Al₆CuIr in #123, substitutional Co impurity at the Cu site, 1 in 4 by hybrid DFT (HSE06) -> energy of substitution -0.17 eV
C54 TiSi₂ (110) surface, 8.2 Å film by r²SCAN+D3(BJ) -> surface energy σ 2.75 J/m^2
CuAg₄Mg₅ (101) surface in #123, 12.6 Å film by SG4 (remark: doubtful) -> DOS within ~0.2 eV of EF 0.315 states/eV per atom
Pd2Pt in P-1 by SevenNet-l3i5 (machine-learned potential) -> volume per atom 15.5 Å³/atom
In₂S₃ (110) surface in #44, 11.2 Å film by PBEsol+D3(BJ) -> theoretical band-gap energy 1.75 eV [experiment: bulk In2S3 (beta, tetragonal, I41/amd): band gap 2.0 eV (single crystal, optical absorption)]
Al₃Cu₂Sr in #63, neutral missing Sr atom, 24-atom cell, from the pure elements by PET-OMat-S (machine-learned potential) -> E_f 2.06 eV
Pt7Ni2 in P-31m, (11-20) surface, 9.4 Å film by DFT (r2SCAN) -> DOS within ~0.2 eV of EF 0.905 states/eV per atom, degree of spin polarisation around EF -24.28 %, max. atomic spin moment ms 1.297 Bohr magnetons
Pd7Cu4In in P-1, (001) surface, 13.2 Å film by DFT (r2SCAN) -> DOS within ~0.2 eV of EF 0.407 states/eV per atom
TaCu₂LiS₄ in #111 by DFT (PBEsol) -> ⟨ε∞⟩ 4.965, zero-frequency electronic refractive index (directional average) 2.228
Au₅Pd₄, (100)-oriented film, about 8 Å thick ({110} on the underlying cubic axes), with Ag for the outermost Au by HSE12s+SOC -> DOS within ~0.2 eV of EF 0.372 states/eV per atom
MnMoTa₂ in #123, substitutional Nb impurity at the Ta site, 1 in 16 by SevenNet-l3i5 (machine-learned potential) -> energy of substitution 0.14 eV
La₂HFCl₄ in #12 by HSE06+D3 -> mixing enthalpy with respect to P63/mmc LaHCl₂ and P63/mmc LaFCl₂ 2.332 meV atom⁻¹